Sn2Cd2Se3Te in Pm | DFT-PBEsol | DOS within ~0.2 eV of EF 0.105 states/eV per atom
PbBrI in R-3m | HSE06+D3 (remark: without LO-TO splitting) | highest-frequency Γ mode without LO–TO splitting 132 cm-1
MgCd3S3Se in P3m1, P = 4 GPa | optB88-vdW | frequency of the lowest Γ-point optical mode (negative values denote imaginary frequencies) 26.88 cm-1
PtSbTe in Pmn21 | hybrid DFT (HSE06) | frequency of the lowest Γ-point optical mode (negative values denote imaginary frequencies) 63.89 cm-1
MnSnS4 in P2/m, strained +3% in shear between [010] and [001] | DFT (r2SCAN) | magnetic moment per atom 0.50 Bohr magnetons per atom
IrGa2 in Fm-3m | hybrid DFT (HSE06) | DOS within ~0.2 eV of EF 0.374 states/eV per atom | Fermi velocity averaged over the Fermi surface 10.16 10⁵ m/s
Mg6InAl in P4/mmm | mBEEF | E_form -0.05 eV atom⁻¹
γ′-TiCo3, (001) in-plane biaxial strain of +1.5%, no out-of-plane cell relaxation | DFT-PBEsol | frequency of the lowest Γ-point optical mode (negative values denote imaginary frequencies) 176.8 cm-1
InGaAl2P2Sb2 in P2 | hybrid DFT (HSE06) | ρ 4.373 g/cm³ | average nearest-neighbor distance 2.497 Å | unit-cell parameter a 5.890 Å | b-axis lattice constant 5.934 Å | c 5.910 Å | angle between the a and c axes of the conventional cell 90.36 degrees
K2PdS2 in Immm | DFT (r2SCAN) | frequency of the lowest Γ-point optical mode (negative values denote imaginary frequencies) 88.91 cm-1
ZrRhCuSi2 in I-4m2 | BEEF-vdW | DOS within ~0.2 eV of EF 0.483 states/eV per atom
ZrMo2O8 in C2/c, uniaxial [100] strain of +2% | r²SCAN+SOC | calculated lowest direct bandgap 3.390 eV
CsTlY2Se4 in P-6m2 | DFT (r2SCAN) | E_form -1.83 eV atom⁻¹
wurtzite GaN, uniaxial [1-100] strain of -1.2% | PET-MAD-S 1.6 (machine-learned potential) | average lattice thermal conductivity at 300 K 223.4 W/mK | lattice thermal conductivity perpendicular to the c axis at 300 K 223.1 W/mK | c-axis phonon thermal conductivity κph at T = 300 K 224.1 W/mK | average lattice thermal conductivity of the isotopically pure crystal at 300 K 303.3 W/mK [measured: GaN (P63mc): thermal conductivity = 2 W/(cm K), or 200 W/(m K) (single crystal, 1e+18 carriers per cm³, in the basal plane, 298 K, n-type, laser flash); unstrained GaN (P63mc): thermal conductivity = 230 W/(m K) (295 K), thermal conductivity = 200 W/(m K) (along c)]
ScRuCoIn in F-43m | DFT (LDA) | DOS within ~0.2 eV of EF 1.175 states/eV per atom | Fermi velocity averaged over the Fermi surface 2.406 10⁵ m/s
Mg2AlTaO6 in Fm-3m | mTASK | me* 0.40 m₀
BeAl2SiN4 in I-42m | WC | calculated lowest direct bandgap 3.338 eV
NaBaTi2O6 in P4/mmm | DFT (r2SCAN) | E_form -2.90 eV atom⁻¹
CuPd2Sn in Fm-3m, on the lattice of HfPd2Sn | hybrid DFT (HSE06) | frequency of the lowest Γ-point optical mode (negative values denote imaginary frequencies) 71.45 cm-1
Al5P4Sb in Imm2 | DFT-PBEsol | E_form -0.45 eV atom⁻¹
BiInSe2 in R3m | DFT (r2SCAN) (remark: without LO-TO splitting) | highest-frequency Γ mode without LO–TO splitting 158 cm-1
BaB2SiTe6 in P1 | DFT-PBEsol (remark: without LO-TO splitting) | highest-frequency Γ mode without LO–TO splitting 556 cm-1
BaSrCa4La2Ni2 in I4/mmm | DFT (r2SCAN) | DOS within ~0.4 eV of EF 0.875 states/eV per atom | largest normal-mode wavenumber at the simulation cell's Brillouin-zone center 183.7 cm-1 | energy relative to the composition-weighted average of SrCa2LaNi and BaCa2LaNi in their P4/mmm forms 0.223 meV per atom
Sr3CaS3O in Amm2 | hybrid DFT (HSE06) (remark: doubtful: it includes the strain energy of another functional's geometry) | E_form -2.32 eV atom⁻¹